Computed values

When CsPbClI2 (Pmmm, no. 47) is calculated with PET-OMat-S (machine-learned potential) (remark: without LO-TO splitting), the ω_max(Γ) is 89 cm⁻¹.

We ran PET-MAD-S 1.6 (machine-learned potential) on Pb3CdSeTe3 (Amm2) (remark: without LO-TO splitting) and found that its ω_max(Γ) is 135 cm⁻¹.

When LiNiSn2 (P-3m1, no. 164) is calculated with PBEsol (remark: without LO-TO splitting), the ω_max(Γ) is 355 cm⁻¹.

We ran r2SCAN on ordered Ga0.25Al0.75N (Pm, no. 6) (+1% biaxial strain parallel to (010)) (remark: without LO-TO splitting) and found that its ω_max(Γ) is 738 cm⁻¹.

We ran SevenNet-l3i5 (machine-learned potential) on LaSe (lanthanum monoselenide) (Fm-3m, no. 225) (fixed LaS cell) (remark: without LO-TO splitting) and found that its ω_max(Γ) is 214 cm⁻¹.

When Ga3Li (Pm-3m, no. 221) is calculated with PBE (remark: without LO-TO splitting), the ω_max(Γ) is 296 cm⁻¹.

When Ba3WSe6 (Fm-3m) is calculated with PET-MAD-S 1.6 (machine-learned potential) (remark: without LO-TO splitting), the ω_max(Γ) is 276 cm⁻¹.

When MgGeO3 (magnesium metagermanate) (R32, no. 155) is calculated with SevenNet-0+D3(BJ) (machine-learned potential) (remark: without LO-TO splitting), the ω_max(Γ) is 719 cm⁻¹. Measurements on MgGeO3 (R-3) find a highest zone-centre phonon of 722 cm⁻¹ (powder, Raman and infrared spectroscopy).